Formula, Symmetry, Case, Theory, Remark, Result, experiment
Ag16Be7NiGe8S32, C2, -, r²SCANh, -, density 4.51 g/cc; decomposition energy (negative if stable) -3 meV atom⁻¹, -
PtC4O2N2H10Cl2, P-1, -, r²SCAN+rVV10, -, atomic volume 10.3 Å³/atom, "volume 10.93 Å³/atom (100 K, diffraction)"
Fe3GaGe2, P6/mmm, (20-21) surface, DFT (r2SCAN), -, surface formation energy 1.58 J/m2, -
KAgBi2O4, C2, -, hybrid DFT (HSE06), -, calculated direct gap E_g^dir 2.13 eV; calculated energy gap including spin-orbit interaction 2.09 eV, -
K3SnTe3, P21/c, -, hybrid DFT (HSE06), -, calculated direct gap E_g^dir 2.07 eV, -
ordered Mg0.75Zn0.25S, P-43m, -, hybrid DFT (HSE06), -, net magnetization 0.00 μB per atom, -
Y2Ga3Si, Pmm2, -, DFT (r2SCAN), -, average vacancy-set energy 1.32 eV, -
MoRhP, Pnma, (1 1 2) surface, DFT (r2SCAN), -, vacuum work function 4.58 eV, -
Sr4Sb2O, I4mm, -, r²SCAN+rVV10, -, calculated electronic band gap 1.30 eV, -
MoCoP2, P63/mmc, "(11-28) surface, treated as non-magnetic", DFT-PBEsol, -, surface formation energy 2.12 J/m2, -
BaGe(AsO4)2, C2/m, -, hybrid DFT (HSE06), -, calculated direct gap E_g^dir 5.17 eV, -
Au5In, R32, (01-12) surface, DFT (r2SCAN), -, vacuum work function 4.69 eV, -
platinum monoboride, R-3m, -, DFT-PBEsol, -, atomic volume 11.4 Å³/atom, PtB (P63/mmc): volume 9.91 Å³/atom (diffraction)
ScNbCN, R3m, -, DFT (r2SCAN), -, modulus of rigidity 182 GPa; modulus of elasticity 441 GPa, -
Y7InCr8Te8O48, P-1, -, r²SCAN+U, -, modulus of rigidity 80 GPa; modulus of elasticity 206 GPa, -
Li6Pt2N3, Amm2, -, DFT (r2SCAN), -, ΔE_f -0.45 eV atom⁻¹, -
Ba2SrWO6, C2/m, -, DFT (r2SCAN), -, clamped-ion permittivity ε_∞ computed with the r2SCAN functional 4.12, -
Pd5Au2Ga, I4/mmm, -, DFT (r2SCAN), -, modulus of rigidity 37 GPa; modulus of elasticity 104 GPa, -
Sm3Cu3Sb4, I-43d, interstitial Cu, a hydrogen-like model (on r²SCAN's band mass), a hydrogen-like estimate; 4f levels left out, donor energy level below the bottom of the conduction band 0.00 eV; depth of the defect's deepest level from the nearer band edge 0.00 eV, -
PdRh2Se4, C2/m, -, r²SCAN+rVV10, -, bulk modulus 95 GPa, -
perovskite KUO3, -, -, the filling of voids (the only filling that fitted), -, inserted Li per f.u. 3, -
Cr3MnGa2, P4mm, -, DFT (r2SCAN), -, elongation of the equilibrium crystal habit 1.09; ECS flatness 1; area fraction of the dominant facet family in the Wulff shape 47 %; weighted surface energy γ̄ (Wulff shape) 1.454 J/m2; energy of formation of a 5 nm nanocrystal 0.079 eV atom⁻¹; ECS sphericity 0.91, -
Y2MgS4, Pnma, -, DFT (r2SCAN), -, atomic volume 24.7 Å³/atom, -
TlCrO3, Pnma, -, r²SCAN+U, -, modulus of rigidity 90 GPa; modulus of elasticity 234 GPa, -